Computed values

* non-crystalline ZrSiO₄, reaction Zr-O + H2O → Zr-OH + H-O of one molecule with one Zr-O bond, one 2.02 Å bond screened for low product energy, nearest neighbours 6 O for the attacked Zr and 3 Zr for the leaving O, whose remaining bonds lie 92° and 159° from this one: r2SCAN+rVV10 (remark: not checked against measurements; a learned potential made the glass; other bonds change too; the search is unsure in glasses with a metal) E(pre-reaction complex) − E(empty glass) − E(free molecule) -1.15 eV
* an O vacancy in a stack of monoclinic HfO2(010) between Pt(111) electrodes, 9.7 Å from the electrode's outer plane at interface 2, in the monoclinic HfO2, at a site bonded to 3 Hf, 9.4×10¹³ per cm²: DFT-HSE06 (remark: one site in one model; includes a wider rearrangement of the stack; a lone defect's would differ; includes a false magnetism of the electrode; far spins add noise; not checked against measurements) E^f at E_F of the metal electrode, vs. O₂ molecules 5.20 eV, energy change on transferring O from this site to an interstitial site within the gate metal (negative if favorable) 6.36 eV, energy change on moving this site's O atom to the closer interface (negative if energetically favorable) 2.80 eV
* F⁻ attack on a SiH(GeH₃)(OH)-GeH₃ cluster representing SiGe with Si–Ge bond rupture in aqueous medium, 1 M etchant, 3 more waters treated explicitly, associative channel: ωB97M-V/C-PCM//B3LYP-D4 (remark: this method missed its lab check; the change with temperature is unreliable; ωB97M-V's barriers for Ge and SiGe are far above those from measured etch rates) log10 of the pseudo-first-order Eyring rate constant per bond in s⁻¹ at 80 °C and 1 mol/L etchant 6.5
* an O vacancy with Mg in place of Hf beside it near the interface of amorphous HfO2 on amorphous InGaZnO4, 0.0 Å into the amorphous HfO2 from interface 1: HISS (remark: one site in one model; includes a wider rearrangement of the stack; a lower structure may be missing; a hybrid's energy for a metal is a doubtful reference; not checked against measurements) passivation reaction energy (negative if exothermic) exchanging atoms with hcp Mg and hcp Hf (Fermi level at mid-gap of amorphous InGaZnO4) 6.77 eV
* amorphous MoO₃ with an OH density of 4.1 nm⁻², as a model of native Mo oxide, reaction O-H* + MoF6 → O-MoF5* + HF, 1.46 nm² of surface per supercell: rev-vdW-DF2//r2SCAN+rVV10 (remark: not checked against measurements; one patch of a glass that a learned potential made) reaction energy from the separated reactants to the separated products 0.09 eV
* reaction SiHBr* → SiH* + Br* on Si-terminated ZrSi2(021) (axes c < a < b): rev-vdW-DF2 r(Si···Br) of the scissile bond in the transition structure 2.70 Å, transition-state imaginary-mode wavenumber with immobile slab atoms, sign dropped 83 1/cm, q_ads(TS), net Bader charge -0.54 e, ΔE_ZPE‡ for the forward reaction -0.02 eV
* O2 adsorbed on Ru(0001) precovered with 9.8 O per nm², 1.02 nm² cell: optB88-vdW//rev-vdW-DF2 (remark: the same calculation in rev-vdW-DF2 missed its lab check on clean surfaces) adsorption energy E_ads (negative = bound) -1.36 eV
* amorphous oxide with a metal composition of In:Ga:Zn = 1:3:6, O atom (neighbours Ga at 1.82 Å (which has 4 O), Zn at 1.87 Å (4 O), Zn at 1.90 Å (4 O); 2.68 Å from the defect) at interstitial H (charge -1; as H on metal; nearest metals Zn at 1.6 Å, Zn at 1.6 Å, In at 2.7 Å, Zn at 3.1 Å and Zn at 3.2 Å): r2SCAN ΔSCF (remark: not checked against measurements; a learned potential made the glass; usually not the lowest form at this charge; includes a lasting rearrangement of the glass; without the cell's charged background, about 0.2 eV higher per unit of positive charge) O 1s core-level binding energy shift relative to the O average in the defect-free film -0.58 eV
* AuGa₂ [No. 225], DFT-r2SCAN optimised crystal structure: LAK Sharvin conductance per unit area through the (001) plane 0.684 ×10¹⁵ S/m², Sharvin conductance per unit area through the (110) plane 0.677 ×10¹⁵ S/m², Sharvin conductance per unit area through the (111) plane 0.705 ×10¹⁵ S/m²
* Ti-doped tetragonal Hf₀.₅Zr₀.₅O₂ (P42/nmc) with 37.5% of the cation sites substituted, fully relaxed Ti₁₂Hf₁₀Zr₁₀O₆₄ supercell, one special quasi-random structure: DFT-PBEsol (remark: the same calculation in r2SCAN+rVV10 missed its lab check; the tetragonal cell is distorted, and is tetragonal only on average) relative energy with respect to the monoclinic phase 65.6 meV per formula unit
* an isolated pair of neutral Tc and Lu atoms, lowest electronic state found, spin-unrestricted: scalar-relativistic CCSD(T) (remark: unlike r2SCAN's) twice the total spin projection (2S_z) at 0.4 Å 2
* Si–O bond cleavage in Si(OH)₂F-OSi(OH)₃ (a cluster model of SiO₂) by OH⁻ in aqueous solution, 1 M etchant, 3 more waters treated explicitly, associative channel: LC-ωPBE-D3(BJ)/SMD//B3LYP-D4 (remark: this method missed its lab check) G(reactant complex) − G(separated reactants) at 25 °C -30.4 kJ/mol, first transition-state free energy with respect to infinitely separated reactants (silicon–oxygen bond formation and hydrogen transfer, 25 °C) -1.2 kJ/mol, Gibbs energy of the addition intermediate at 25 °C measured from the isolated reactants -34.0 kJ/mol, ΔG‡(TS2) with respect to the separated reactants for Si–O bond scission at 25 °C 9.8 kJ/mol, relative free energy of the product complex (PC) at 25 °C, with the sum of the isolated reactants set to zero -14.8 kJ/mol
* L10 CuAu: DFT-r2SCAN (remark: the lattice has imaginary phonons at 295 K in one or more functionals) a-axis lattice constant 2.8636 Å, lattice parameter c 3.5432 Å; vs measured: a = 2.8, c = 3.67 Å (X-ray diffraction)
* aqueous conversion of [Hg(C3H4N2)(H2O)5]²⁺ (distorted octahedral, singlet, ligand bound by 1 ring N, protonated at ring N) to [Hg(C3H4N2)(H2O)3]²⁺ (seesaw, singlet, ligand bound by 1 ring N, protonated at ring N), balanced by liquid water; ligand, in any protonation state: pyrazole: LC-ωPBE-D3(BJ)/SMD//B3LYP-D4 with no outer waters (remark: not checked against measurements) standard Gibbs energy change at 25 °C -6.8 kJ/mol
* gas-phase dissociative electron attachment e⁻ + Hmmp → CH3OCHC(CH3)2OH⁻ + H, parent molecule: 1-methoxy-2-methyl-2-propanol: r2SCAN-D4//ωB97X-D3(BJ) (remark: not checked against measurements) E_th (thermochemical, 0 K) 3.65 eV
* a-InGaZnO₄ (cooling rate 3 K/ps), Zn atom (bonded to 5 O; 3.17 Å from the defect) at interstitial H (charge +1; as a hydroxyl; nearest metals Ga at 2.3 Å, Ga at 2.4 Å, In at 2.6 Å, Ga at 3.0 Å and Ga at 3.0 Å): DFT-r2SCAN (remark: not checked against measurements; a learned potential made the glass; without the cell's charged background, about 0.2 eV higher per unit of positive charge; with the core hole its sign may differ) Zn 1s binding energy shift in the initial-state approximation, relative to the Zn mean in the pristine film 0.45 eV, initial-state zinc 1s core-electron binding energy minus that of the same atom without the defect 0.06 eV
* (1̄11) facet of monoclinic ZrO₂ hydroxylated to 4.5 bridging OH sites per nm², gain peak (mostly the O-H stretch of OH bonded to two Zr; the higher in wavenumber of 2 such) in the infrared difference spectrum (after less before, reacting groups only, field normal to the surface, 20 cm-1 line width) of the step O-H* + HfCl4 → O-HfCl3* + HCl, computational cell 1.3 nm² in area: r2SCAN+rVV10 (remark: such values missed their lab check in r2SCAN+rVV10; the product may have lower forms) harmonic normal-mode frequency 3762 1/cm
* beryllium-doped tetragonal Hf₀.₅Zr₀.₅O₂ (space group P42/nmc) with Be on 3.12% of its cation sites and compensating vacancies on 1.56% of its O sites, on a (111) polar-phase template at 0% epitaxial strain, in its own energetically favored orientation, one Zr₁₆Hf₁₅BeO₆₃ quasirandom configuration: DFT-PBEsol (remark: the same calculation in r2SCAN+rVV10 missed its lab check; the tetragonal cell is distorted, and is tetragonal only on average) direction-averaged clamped-strain static permittivity 56.9, static permittivity normal to the film at fixed strain, with its fourfold axis at about 55° to the film's normal 42.6, ε_min^S (static, smallest principal value) 21.5, second-largest principal static permittivity at constant strain 49.6, largest principal static dielectric constant at fixed strain 99.8
* monoclinic (P21/c) Hf0.5Zr0.5O2 with Ti on 12.5% of the cation sites, clamped to the polar phase's (111) plane at 0% biaxial strain, in its own lowest orientation, one quasi-random Hf14Zr14Ti4O64 cell: r2SCAN+rVV10 (remark: the monoclinic phase is strongly distorted) mass density 7.474 g cm⁻³, effective frequency of the polar phonons 278 1/cm
* the gas-phase dissociative electron attachment e⁻ + SiMe(NH2) → SiMe + NH2⁻: ωB97M-V//ωB97X-D3(BJ) (remark: not checked against measurements) E_th (thermochemical, 0 K) 3.91 eV
* β-Si3N4 [P63/m], interstitial Ta, charge +2, spin 3/2, about S6 symmetry, nucleus: Ta with 6 N at 2.37 Å, part of the defect and with the most spin: DD-PBE0 on HSE06 geometries site spin magnetisation (Voronoi-cell integration) 2.241 electrons
* gas-phase reaction In(triaz)3 → In(triaz)2 + triaz, triaz: 1,3-diisopropyltriazenido: a collision-limit estimate on PBE0-D3(BJ) (remark: not checked against measurements) upper bound on log10(k∞/s⁻¹) at 200 °C -11.7, upper bound on log10(k∞/s⁻¹) at 300 °C -5.6, upper bound on log10(k∞/s⁻¹) at 400 °C -1.2
* the aqueous cleavage of the Si-O bond of Si(OH)3-OAs(OH)2 (a cluster model of arsenic-doped oxide) by HF with H3O⁺, 3 further explicit waters, etchant at 1 mol/L, its parts already together, an alternative to the lowest path found, associative path: ωB97M-V/C-PCM//B3LYP-D4 (remark: this method missed its lab check) ΔG‡ at 25 °C (maximum rise in G from the reactants or any prior minimum) 53.9 kJ/mol
* free-standing slab model of the anatase (I41/amd) TiO₂ (100) surface containing 8 cation layers, 2×1 slab model with a 72 Å² cross section, 10 H₂O added to each of its two faces: one-shot HSE06 on r2SCAN+rVV10 orbitals and geometries (remark: not checked against measurements; some molecules are loosely bound and turn easily; sensitive to the arrangement of H; one-shot gaps come out too wide in this compound; the k-mesh can miss a band edge) χ (bulk CBM, two-surface average) 3.02 eV
* a shorted capacitor of polar (Pca21) Hf0.5Zr0.5O2 (001) between Mo(110) electrodes, 8 cation planes thick, ordered alloy, bcc Mo strained to fit the film, abrupt single-domain model, polarization counted from cubic fluorite, with 1/2 H added for each outermost cation at its top interface, polarized away from the top interface: r2SCAN+rVV10 (remark: not checked against measurements) out-of-plane electric field in the film (negative when opposite to the polarization) -0.8 MV/cm
* Al₂Ti [No. 65], Al-on-Ti antisite, with lattice parameters ordered a < b: PBEsol + dilute-defect thermodynamics (remark: not checked against measurements) low-temperature effective formation energy at exact stoichiometry 1.10 eV
* reaction between adsorbed Al(CH₃CH(CH₂)CH₃)3 and adsorbed Ta(CH₃)₃Cl₂ yielding Al(CH₃CH(CH₂)CH₃)3Cl and Ta(CH₃)₃Cl adsorbates on aluminum-terminated Al₃Ta(110): harmonic transition-state theory on rev-vdW-DF2 (remark: this method missed its lab check on barriers) log10 of the reverse reaction rate per site in s⁻¹ at unit coverages and 300 °C -1.8
* dissociation of adsorbed HF into F* and H* on Ir(211) at a F precoverage of 14.6 nm⁻², slab area 1.09 × 10⁻¹⁴ cm² per cell: optB88-vdW//rev-vdW-DF2 (remark: not checked against measurements; an adsorbed state may be short-lived; the layer rearranges into a higher form than its reference, and a lower one may exist; the layer has a lower arrangement that the search missed) reaction energy at infinite separation of the adsorbed species 1.14 eV
* gas-phase reaction P(OEt)3 → P(OH)(OEt)2 + C2H4: transition-state theory on CCSD(T)//PBE0-D3(BJ) (remark: not checked against measurements) log10 of the high-pressure-limit unimolecular rate constant k∞ in s⁻¹ at 200 °C -14.9, log10 of the high-pressure-limit unimolecular rate constant k∞ in s⁻¹ at 300 °C -10.0, log10 of the high-pressure-limit unimolecular rate constant k∞ in s⁻¹ at 400 °C -6.4
* clean α-Al₂O₃(0001), O atom (bonded to C and Ti, and to Al of the surface; one of 3 alike) of intact adsorbed Ti(OiPr)4, surface concentration Γ = 0.73 nm⁻²: r2SCAN ΔSCF on r2SCAN+rVV10 geometries (remark: its lab check passed, but had no case like this) O 1s binding energy (referenced to the vacuum level of the adsorbate-free surface, calibrated to one measured line) 536.91 eV, O 1s CLS relative to the substrate component 1.58 eV, O 1s initial-state shift vs. the substrate line 1.78 eV, final-state component of the O 1s CLS (referenced to the substrate line) -0.20 eV
* the reaction PH3* → PH2* + H* on Ni/Si-terminated NiSi(010) (axes b < a < c): harmonic transition-state theory on r2SCAN+rVV10//rev-vdW-DF2 (remark: the same calculation in rev-vdW-DF2 missed its lab check on barriers) log10 of the forward rate constant in s⁻¹ at 200 °C 8.2, log10 of the forward rate constant in s⁻¹ at 300 °C 8.8, log10 of the forward rate constant in s⁻¹ at 400 °C 9.3, log10 of the reverse reaction rate per site in s⁻¹ at unit coverages and 300 °C 1.6, log10 of the reactive sticking probability at 300 °C 0.0
* amorphous HfO₂ with 6.7×10¹⁴ OH/cm², reaction O-H* + HfCp(NMe2)3 → O-Hf(C5H5)(NMe2)2* + HNMe2 (HfCp(NMe2)3 = (cyclopentadienyl)tris(dimethylamido)hafnium) at a full inhibitor layer of (dimethylamino)trimethylsilane (bound by SiMe3(NMe2) + H* → SiC3H9* + C2H7N; 2.5 per nm²), at a gas pressure of 10 Pa, in a 1.19 nm² simulation cell: transition-state theory on r2SCAN+rVV10 (remark: not checked against measurements; a surface atom is drawn up, over an unknown barrier; an unconfirmed saddle; one patch of a glass that a learned potential made; with estimated vibrations) E_a(from adsorbed state, 250 °C) in the Arrhenius rate law 2.00 eV, log10 of the attempt frequency for reaction from the adsorbed state in s⁻¹ at 250 °C 8.1, log10 of the surface reaction rate constant relative to the adsorbed state, k in s⁻¹, T = 250 °C -11.2, log10 of the back-reaction rate constant in s⁻¹ at 250 °C 6.4, log10 of the reactive sticking coefficient at 250 °C -23.1